Compound & Symmetry & Method & Volume [A^3/atom] & observed \\
\hline
CuScO2 & P4/mmm, no. 123 & PBE+D3(BJ) & 10.4 & CuScO2 (P63/mmc): volume = 12.79 Å³/atom (250 K, diffraction) \\
PbSnO2 & P4mm, no. 99 & SevenNet-l3i5+D3(BJ) (machine-learned potential) & 18.5 & - \\
GeCSi10 & Cm, no. 8 & DFT-r2SCAN & 18.6 & - \\
PbHgSeTe & R3m & PBE+D3(BJ) & 37.4 & - \\